{"formula": "ZnCdTe2", "sg": "P3m1", "case": "-2.25% uniaxial strain along [11-20], other dimensions held", "xc": "PET-OMat-S (machine-learned potential)", "energy relative to the unstrained cell [meV/atom]": 3.118, "uniaxial stress, positive in tension [GPa]": -1.377}
{"formula": "AlIn3O6", "sg": "Cm", "xc": "GGA-PBEsol", "volume [Å³ per atom]": 12.2}
{"formula": "In3GaTe2Se2", "sg": "P3m1", "xc": "HSE", "theoretical band gap [eV]": 0.88}
{"formula": "Pb3ZrTi2O9", "sg": "Pmm2", "xc": "HSE", "theoretical smallest direct gap [eV]": 3.620}
{"formula": "AlIn3As4", "sg": "P-43m", "case": "applied [110]–[001] shear of +1.5%", "xc": "HSE", "remark": "doubtful: the step to a band edge, which was taken from another method's bands, may not hold here", "theoretical band gap [eV]": 0.77}
{"formula": "NiO", "sg": "Fm-3m", "case": "at 20 GPa", "xc": "GGA-PBE", "remark": "doubtful; without LO-TO splitting", "highest zone-center phonon [cm⁻¹]": 420, "lab value": "NiO (Fm-3m): highest zone-centre phonon = 399 cm⁻¹ (at room temperature, by infrared reflectivity, on a single crystal)"}
{"formula": "InGaAs2", "sg": "R-3m", "case": "with the lattice vectors of InGaSb2", "xc": "RPBE", "density of states within about 0.2 eV of the Fermi level [states/eV per atom]": 0.725}
{"formula": "B1 LiF", "case": "uniaxial strain ∥ [001]: +0.8%", "xc": "r²SCAN+D4", "volume [Å³ per atom]": 7.9, "lab value": "unstrained LiF (Fm-3m): volume = 8.17 Å³/atom (diffraction)"}
{"formula": "MgW", "sg": "Cmmm", "case": "under biaxial strain of -0.75% in the (001) plane", "xc": "SCAN", "volume [Å³ per atom]": 16.2, "lab value": "unstrained MgW (P2/c): volume = 32.58 Å³/atom (diffraction)"}
{"formula": "GaSbSe3", "case": "sheet", "xc": "GGA-PBEsol", "mean distance to the nearest neighbour [Å]": 2.666, "height between the outermost atoms [Å]": 6.404, "lattice constant a [Å]": 3.850, "mean distance from the Ga site to its 6 nearest neighbours [Å]": 2.657}
{"formula": "ZrWTe8", "sg": "P422", "xc": "GGA-PBE", "remark": "doubtful: it includes the strain energy of another functional's geometry", "formation energy [eV per atom]": -0.25}
{"formula": "cubic BaSnO3", "xc": "GGA-PBE", "bulk modulus [GPa]": 133, "lab value": "bulk modulus = 145.87 GPa (cubic, ceramic, 298 K, about 95% dense, derived from measured E and G)"}
{"formula": "FeZn3Ni3Ge", "sg": "P4mm", "xc": "PBE+rVV10L", "density of states within about 0.2 eV of the Fermi level [states/eV per atom]": 0.676, "spin polarisation near the Fermi level [%]": -30.24, "largest spin moment on one atom [μB]": 2.433}
{"formula": "wurtzite SiC", "case": "under biaxial strain of -1.2% in the (10-10) plane", "xc": "AM05", "volume [Å³ per atom]": 10.3, "lab value": "unstrained SiC (P63mc): volume = 10.34 Å³/atom (diffraction)"}
{"formula": "Mo5Ag2", "sg": "Fmmm", "xc": "TPSS", "remark": "doubtful: it includes the strain energy of another functional's geometry", "formation energy [eV per atom]": 0.29}
{"formula": "CoCuGe2", "sg": "Pmn21", "case": "+1% equibiaxial strain in (100), other strain components zero", "xc": "SevenNet-0 (machine-learned potential)", "energy relative to the unstrained cell [meV/atom]": 2.336, "mean in-plane stress, positive in tension [GPa]": 2.588}